First-principles data

BHf₂ (No. 62) / DFT (r2SCAN) / calculated bandgap energy: 0.0 eV
CuN₃Si₂ (No. 36) / r2SCAN+rVV10 / calculated bandgap energy: 3.0 eV
HfMgO₄Rb₂ (No. 58) / hybrid DFT (HSE06) / calculated bandgap energy: 5.0 eV
AlBrF₄ (No. 14) / hybrid DFT (HSE06) / calculated bandgap energy: 4.0 eV
Fe4GeO8 (P63mc) / DFT (r2SCAN) / calculated bandgap energy: 1.0 eV
Co₃GeMgMn (No. 186) / r2SCAN+rVV10 / calculated bandgap energy: 0.0 eV
Au₂MoO₆Pt (No. 36) / DFT (r2SCAN) / calculated bandgap energy: 0.5 eV
Ba2CaRuSb3 (P3m1) / DFT (r2SCAN) / calculated bandgap energy: 0.0 eV
As₂S₂Te (No. 127) / r2SCAN+rVV10 / calculated bandgap energy: 0.0 eV
NiO₆SbSc₂ (No. 146) / r2SCAN+U+rVV10 / calculated bandgap energy: 3.0 eV
C₄La₂NiPt₂Sc (No. 123) / DFT (r2SCAN) / calculated bandgap energy: 0.0 eV
CaSn3Se4 (Pm-3m) / r2SCAN+rVV10 (remark: without spin-orbit coupling) / calculated bandgap energy: 0.0 eV
Na₃PbTe (No. 166) / HSE06 with spin-orbit coupling / calculated bandgap energy: 0.0 eV
Be₄CaMgP₄ (No. 164) / hybrid DFT (HSE06) / calculated bandgap energy: 1.3 eV
BaIrTe3 (Pnma) / r2SCAN+rVV10 / calculated bandgap energy: 0.0 eV
Al₂CoS₄ (No. 82) / r2SCAN+rVV10 / calculated bandgap energy: 1.6 eV
Al₅Fe₂ (No. 123) / DFT (r2SCAN) / calculated bandgap energy: 0.0 eV
yttrium disulfide (YS₂) (No. 14) / hybrid DFT (HSE06) / calculated bandgap energy: 3.3 eV
BiGa₃O₆ (No. 36) / DFT (r2SCAN) / calculated bandgap energy: 3.6 eV
GeMoO₅ (No. 15), no spin / r2SCAN+rVV10 / calculated bandgap energy: 2.2 eV
Mg6ZnFe17O31N (P1) / hybrid DFT (HSE06) / calculated bandgap energy: 2.7 eV
ZIS (ZnIn₂S₄) (No. 82) / hybrid DFT (HSE06) / calculated bandgap energy: 2.6 eV; vs experimental value: ZnIn2S4 (P63mc): band gap = 2.46 eV (powder, diffuse reflectance)
BaV2O2F8 (P-1) / GW (G0W0 from r2SCAN) / calculated bandgap energy: 7.7 eV
Ga₃InSb₄ (No. 31) / r2SCAN+rVV10 / calculated bandgap energy: 0.3 eV; vs experimental value: Ga0.75In0.25Sb (alloy, F-43m): band gap = 0.5 eV (polycrystal, 300 K, electrical and optical)